Calculated properties

According to r²SCAN, cubic TiTa3 (Fm-3m, cubic) has a cell volume per atom of 17.9 Å^3/atom.

According to HSE, NaCuHfSe3 (Pnma) has a calculated band gap Eg of 1.13 eV. Experiment gives NaCuHfSe3 (P21/m) a band gap of 1.3 eV (powder, diffuse reflectance).

At the GGA-PBEsol level, triclinic V5C2 (P-1, triclinic) shows an ωln of 25.8 meV, a London penetration depth λL in the clean limit of 106 nm, an intrinsic coherence length ξ0 of 808 nm and a λ⟨ω²⟩ of 419 meV².

According to r2SCAN+U, monoclinic Pr2CuFeO6 (P2_1/c, monoclinic) has a shear modulus G of 80 GPa and an elastic modulus of 208 GPa.

According to r²SCAN, fcc Co has a formation energy per atom of 0.00 eV atom⁻¹. Experimentally, Co (Fm-3m) has a formation enthalpy of 0.00477 eV/atom (face-centered cubic, 298 K, relative to hexagonal Co).

According to HSEsol, AgBi3O6 (P2/m) has a high-frequency relative permittivity of 6.40, a lowest optical phonon frequency at Γ of 24 cm-1 and a highest Γ-point phonon frequency including LO–TO splitting of 635 cm-1.

At the r²SCAN level, the orthorhombic ScNiCu (011) surface (Cmcm, orthorhombic) (spin-unpolarized) shows a γ_surf of 1.57 J/m2.

According to r2SCAN+rVV10, MgScAlO4 (P21/m) has a bulk elastic modulus of 168 GPa. As measured, MgScAlO4 (rhombohedral YbFe2O4-type layered, R-3m) has a bulk modulus of 143 GPa (300 K, high-pressure synchrotron powder XRD).